Simulation summary

crystal  space group  functional  result  experiment
ZrSn2O6  Pnnm  HSE06  computed minimum direct energy gap 3.68 eV; computed electronic band gap Eg with SOC included 3.69 eV; crystal density 6.38 g/cm^3; E_compound − E_competing phases 23 meV per atom  -
Na2Hg2CdS4  Pbcn  HSE06  computed minimum direct energy gap 2.63 eV; computed electronic band gap Eg with SOC included 2.63 eV  -
PbGaSbO4  P4_2/m  HSE06  computed minimum direct energy gap 3.05 eV  -
Ca4SnSe5  I4/m  HSE06  computed minimum direct energy gap 1.94 eV; computed electronic band gap Eg with SOC included 1.85 eV  Sn0.2Ca0.8Se (alloy, Fm-3m): band gap = 2.0 eV (film)